Calculations on CsScTe2 (P6_3/mmc) with rSCAN yield an atomic volume of 36.1 Å^3/atom.
With PET-OMat-S (machine-learned potential), we obtain for tetragonal BaO2 (I4/mmm) (biaxial ε_∥ = -3%, (110) plane) an atomic volume of 16.6 Å^3/atom. Experimentally, unstrained BaO2 (I4/mmm) has a volume of 16.33 Å³/atom (diffraction).
With r2SCAN, we obtain for Cd2InN (R-3m) an atomic volume of 18.8 Å^3/atom.
With PET-MAD-S 1.6 (machine-learned potential), we obtain for MgCd2HgS4 (Pm) (+1.2% uniaxial strain along [001]) an atomic volume of 24.9 Å^3/atom.
Calculations on Ga2AlP2Sb (Cm) with PBEsol yield an atomic volume of 22.7 Å^3/atom.
Calculations on In2AlPAs2 (Cm) with r2SCAN yield an atomic volume of 25.5 Å^3/atom.
With LDA, we obtain for LaPt2Al3 (P6/mmm) an atomic volume of 17.9 Å^3/atom.
Calculations on fluorite-type CuAl2 with HSE06 yield an atomic volume of 15.9 Å^3/atom. Experimentally, CuAl2 (I4/mcm) has a volume of 14.96 Å³/atom (diffraction).